Crystal	Space group	System	Theory	Remark	Result	measured
Sc3Ag3Te2Se4	C2/m	shear strain of +1.12% between the [001] and [010] directions	GGA-PBEsol	-	total energy per atom referenced to zero strain 0.169 meV/atom; σ_shear 0.217 GPa	-
ordered Hf0.5Ti0.5S2	P-3m1	-	r2SCAN+D3(BJ)	-	lattice parameter a 3.529 Å; c 46.16 Å; ρ 4.730 g/cm³; mean nearest-neighbour (NN) spacing 2.482 Å	-
ZrTiSi	I4/mmm	-	SCAN	-	heat of formation -0.80 eV atom⁻¹	-
Ti2ZrPd4Ge2Si2	Immm	-	PET-OMat-S (machine-learned potential)	without LO-TO splitting	highest Γ-point phonon frequency 377 cm⁻¹	-
Si7C5Ge2	R3m	at 2 GPa	DFT-LDA	-	average DOS within approximately ±0.4 eV of the Fermi level 0.185 states/eV per atom	-
Ta4W5	I4/mmm	-	optPBE-vdW	-	average DOS within approximately ±0.2 eV of the Fermi level 0.607 states/eV per atom	-
ordered Mg0.4Cd0.6S	I-4m2	same cell size and shape as Mg2Cd3Se5	r²SCAN	-	theoretical band gap Eg 1.93 eV	-
Pd2Ge	P4/nmm	-	r²SCAN	-	average DOS within approximately ±0.2 eV of the Fermi level 0.183 states/eV per atom; G_VRH 42.96 GPa; VRH Young's modulus 118.3 GPa; total energy with respect to the P-62m structure 47.55 meV/atom; ν_VRH 0.377; aggregate compressional wave velocity VP 4.626 km/s	-
AgNiS2	P6_3/mmc	+2.25% equibiaxial strain in (0001)	PBEsol+SOC	-	average DOS within approximately ±0.2 eV of the Fermi level 0.685 states/eV per atom	-
ordered PbS0.5Te0.5	R-3m	-	r²SCAN	-	bulk modulus B 49 GPa	-
MgAg2TeSe4	Imma	-	r²SCAN	-	lattice parameter a 7.919 Å; b 8.025 Å; c 11.27 Å; ρ 6.338 g/cm³; mean nearest-neighbour (NN) spacing 2.783 Å; shortest Se–X distance (X in the first shell) 2.749 Å	-
C10H10Cl4N2Pt	C2/m	at 3 GPa	MACE-MPA-0+D3(BJ) (machine-learned potential)	-	volume 10.5 Å³ per atom	C10H10Cl4N2Pt (C2/m) at ambient pressure: volume = 11.74 Å³/atom (173 K, diffraction)